compound; space group; system; method; remark; result; experiment
Pt2Al3(0001) surface; P-3m1, No. 164; 15.7 Å thin film; PBEsol; -; density of states within about 0.2 eV of the Fermi level 0.177 states/eV per atom; -
Hf2TaNbC4(010) surface; C2/m, No. 12; 8.1 Å thin film; r2SCAN; -; calculated band gap 0.0 eV; -
Fe2GeSi(100) surface; P21, No. 4; 4.6 Å thin film; PBE; -; "density of states within about 0.2 eV of the Fermi level 0.666 states/eV per atom; spin polarisation near the Fermi level -31.42 %; largest spin moment on one atom 2.029 μB"; -
Cd2HgSeTe2; P3m1; -; r2SCAN; -; formation energy -0.5 eV per atom; -
W3Mo5N8; Cm, No. 8; neutral N vacancy (VN) (site 5 of 6), 32-atom supercell, referenced to the pure elements; PBE; -; formation energy 1.6 eV; -
Cd2Zn2SiGeS8; C2/m, No. 12; -; HSE06; doubtful; calculated widest gap near the Fermi level 0.966 eV; -
HfAlN2; P-3m1, No. 164; -; PBE; -; "lattice constant a 2.995 Å; lattice constant c 5.351 Å; density 9.325 g/cm³; mean distance to the nearest neighbour 2.141 Å; mean distance from Hf to its 6 nearest neighbours 2.288 Å"; -
Au; -; -; PBE+SOC; -; "density of states within about 0.2 eV of the Fermi level 0.295 states/eV per atom; mean Fermi velocity 13.02 10⁵ m/s"; -
PdCo2Si6; P-3m1, No. 164; -; r2SCAN; -; "lattice constant a 3.780 Å; lattice constant c 9.832 Å"; -
Si2GeN4; P1; neutral Ge interstitial, 28-atom cell, from the pure elements; PET-OMat-S (machine-learned potential); -; formation energy 4.6 eV; -
rutile GeO2(100) surface; -; 11.0 Å thin film; LDA; -; calculated smallest direct gap 2.163 eV; bulk GeO2 (rutile, P42/mnm): band gap = 4.68 eV (10 K, optical absorption)
Ge2CO2; I-4m2, No. 119; -; PBE+D3(BJ); -; "lattice constant a 3.131 Å; lattice constant c 12.41 Å; density 5.169 g/cm³; mean distance to the nearest neighbour 1.846 Å; mean spacing of the layers 6.203 Å"; -
W4Ag; I4/mmm; In substituting for Ag, 1 in 5; PBEsol; -; substitution energy -0.9 eV; -
Heusler-type Mn3Si; -; -; PBEsol; doubtful; "lattice constant a 5.566 Å; density 7.431 g/cm³; mean distance to the nearest neighbour 2.410 Å; mean distance from Si to its 8 nearest neighbours 2.410 Å"; a = 5.722 Å (cubic DO3 (ordered Fe3Al type), powder X-ray diffraction), density = 6.72 g/cm³
MgZnO2; Cmmm; -; LDA; -; volume 12 Å³ per atom; -
InGa3As3Sb; Cm, No. 8; -; PBEsol; -; shortest distance between two atoms 2.418 Å; -
Zn4SSeTe2; P3m1; (11-20) surface, 10.2 Å film; PBEsol; -; ionization energy 5.3 eV; -
NaZnP; P4/nmm; (100) surface, 12.0 Å film; PBEsol; -; surface energy 0.6 J/m²; -
KO3Br; R3m, No. 160; neutral interstitial Br (Br_{i}), 45-atom supercell, referenced to the pure elements; r2SCAN+D4; doubtful: it includes the strain energy of another functional's geometry; formation energy 1.0 eV; -
Ti2PtNiSi2; Pmn21, No. 31; neutral Ni-on-Si antisite defect (NiSi) (next to 1 Ni, 3 Pt and 5 Ti), 24-atom supercell, referenced to the pure elements; PBEsol; -; formation energy 2.2 eV; -
MoP; P3m1, No. 156; neutral interstitial P (P_{i}), supercell of 36 atoms, under phosphorus-rich conditions; r2SCAN+rVV10; -; formation energy 5.2 eV; -
stishovite (SiO2); -; (110) face, 5.9 Å thin film; WC; -; electron affinity 4.0 eV; SiO2 (amorphous): electron affinity = 0.9 eV (300 K, approximate)
cubic LiI; -; -; HSE06@PBE; -; calculated band gap 5.2 eV; band gap = 6.1 eV (rock salt, mostly low-temperature values)
Ba3GeO5; I4/mcm, No. 140; -; PBEsol; -; volume 17 Å³ per atom; -